Calculated properties

When unstrained GeTe (Fm-3m) is measured, the volume is 27.27 Å³/atom (diffraction). rVV10 predicts that orthorhombic GeTe ((001)-plane biaxial strain: +1%) has a volume per atom of 30 A^3/atom.
In experiments on InPO4 (Cmcm), the volume is 11.75 Å³/atom (diffraction). PBEsol predicts that InPO4 (space group I4_1/amd, #141) has a volume per atom of 11 A^3/atom.
Experimentally, SiBr4 (P21/c) at ambient pressure has a volume of 33.91 Å³/atom (147 K, diffraction). PET-OMAD-S+D3(BJ) (machine-learned potential) predicts that SiBr4 (space group I-42m) (at 2 GPa) has a volume per atom of 27 A^3/atom.
SevenNet-0 (machine-learned potential) gives ordered Ba0.5Ca0.5BiO2I (space group Amm2, #38) a volume per atom of 24 A^3/atom.
HSE06 gives NiAlGe (space group F-43m, #216) a volume per atom of 15 A^3/atom.
r2SCAN+D4 gives RbCaSbI6 (space group P312) (+1.5% biaxial strain in the (0001) plane) a volume per atom of 47 A^3/atom.
PBEsol gives Ta2TiSi2C5 (space group P3m1) (-1.5% biaxial strain in the (11-20) plane) a volume per atom of 12 A^3/atom.
PET-MAD-S 1.6 (machine-learned potential) predicts that CaCuAl (space group P4/nmm) has a volume per atom of 21 A^3/atom.